Formula; Space group; Case; Method; Remark; Result; experimental value
Sn₂O₃; R3̄; under biaxial strain of +1.2% in the (0001) plane; rVV10; -; lowest optical phonon at the zone centre (negative if imaginary) 107.4 cm⁻¹; -
MAX-phase V₂GaC; -; +2.4% uniaxial strain parallel to [112̄0]; r2SCAN; -; "density of states within about 0.2 eV of the Fermi level 0.569 states/eV per atom; energy relative to the unstrained cell 5.975 meV/atom; uniaxial stress, positive in tension 6.756 GPa"; -
Ti₅VCN₅; P3m1; -; HSE03; -; volume 9.3 Å³ per atom; -
AgAlTe₂; I4̄2d; -; TASK; -; calculated band gap 2.56 eV; band gap = 2.27 eV (300 K, room-temperature measurement quoted from Tell et al.)
HfRuTi2N2; Pm; -; PET-MAD-S 1.6 (machine-learned potential); -; "shear modulus (Hill average) 119.4 GPa; Young's modulus (Hill average) 300.9 GPa; Poisson's ratio (Hill average) 0.261; longitudinal speed of sound in a polycrystal 6.421 km/s; transverse speed of sound in a polycrystal 3.654 km/s; elastic Debye temperature 521.2 K"; -
ordered InP₀.₂₅As₀.₂₅Sb₀.₅; Pmm2; -; HSE06; -; calculated band gap 0.36 eV; -
TiAs; P6₃/mmc; under 7.5 GPa pressure; PBEsol+DMFT; -; calculated band gap 0.00 eV; -
Hf₂TaIn; P4/mmm; -; r2SCAN; doubtful; resistivity at 300 K 49.3 μΩ cm; -
In₂Al₂NP₃; Amm2; under biaxial strain of -4.5% in the (001) plane; PBEsol; -; "energy relative to the unstrained cell 29.02 meV/atom; mean in-plane stress, positive in tension -5.245 GPa"; -
MnPt₅Fe₂; I4/mmm; -; BEEF-vdW; not the ground state; energy of formation -0.23 eV per atom; -
CaZn₂TeO₆; R3; -; GAM; doubtful; hole mass (harmonic mean over directions) 3.742 m_e; -
MoRh₂Al; P4/mmm; -; SCAN+rVV10; -; calculated band gap 0.00 eV; -